We ran PBE+D3 on a two-dimensional structure of 1T-SnSe2 (space group P-3m1) (2 layers) and found that its electron affinity (EA) is 5.3 eV. Experiment gives SnSe2 (P-3m1) an electron affinity of 5.18 eV (n-type). When CuAl2-type FeSn2 is calculated with GGA-PBEsol (remark: not the ground state), the atomic volume is 18 Å^3/atom. Experimentally, it has a volume of 18.97 Å³/atom (diffraction). When the Pb_In defect (next to 6 In and 6 Ti) in ZrTiInN (space group P-6m2) (1 in 8) is calculated with LDA (remark: doubtful: it includes the strain energy of another functional's geometry), the substitution energy E_sub is 0.4 eV. We ran GGA-PBE on the Ag_Ni defect in NiCuAl3 (space group P3m1) (1 in 6) and found that its substitution energy E_sub is 2.0 eV. We ran PBE+D3(BJ) on a two-dimensional structure of 1T-TaS2 (space group P-3m1) (4 layers) and found that its average nearest-neighbor distance is 2.467 Å, its geometric thickness (center to center of the outermost atoms) is 20.49 Å and its average layer spacing d_avg is 5.799 Å. When PtPdSi2 (space group Pmc2_1) is calculated with GGA-PBE (remark: without LO-TO splitting), the maximum zone-center phonon frequency (no LO-TO splitting) is 380 cm-1. We ran optB88-vdW on a Ru2PtNi(110) slab (space group Pmmm) (4.3 Å film) and found that its surface formation energy is 2.2 J/m². When Pt3PdSi4 (space group P2_1/m) is calculated with SevenNet-0 (machine-learned potential), the bulk modulus B is 155 GPa. When a two-dimensional structure of Sb2STe2 (space group R3m) (2 layers) is calculated with PBE+D3(BJ), the average nearest-neighbor distance is 2.899 Å, the geometric thickness (center to center of the outermost atoms) is 16.82 Å and the average layer spacing d_avg is 9.688 Å. When NiPt7GeSi7 (space group Pm) is calculated with GGA-PBE, the average distance from Ni to its 10 nearest neighbors is 2.610 Å and the average distance from Pt to its 10 nearest neighbors is 2.697 Å. We ran GGA-PBEsol on the (11-20) surface of Ca2SeTe (space group R3m) (4.7 Å film) and found that its surface formation energy is 0.4 J/m². When the Ti_V defect in C40 VSi2 (16.7% Ti) is calculated with WC, the electronic DOS in a window of about ±0.4 eV centered on the Fermi energy is 0.417 states/eV per atom. We ran LDA on the (110) surface of CuPt (space group P4/mmm) (9.8 Å film) and found that its calculated VBM–CBM gap is 0.0 eV. When a two-dimensional structure of Hf2ZrSn3Se12 is calculated with GGA-PBE, the average nearest-neighbor distance is 2.707 Å, the geometric thickness (center to center of the outermost atoms) is 3.197 Å, the lattice constant a is 7.738 Å, the unit-cell parameter b is 10.16 Å, the average distance from Hf to its 6 nearest neighbors is 2.701 Å and the average distance from Zr to its 6 nearest neighbors is 2.720 Å. When B substituting for C (next to 4 V and 2 W) in WVC2 (space group Pmm2) (25% B) is calculated with GGA-PBEsol, the electronic DOS in a window of about ±0.4 eV centered on the Fermi energy is 0.793 states/eV per atom. We ran WC on a (001)-cut slab of ordered Sn0.5Ge0.5O2 (about 8 Å thick ({101} on the underlying tetragonal axes)) and found that its electron affinity (EA) is 6.4 eV.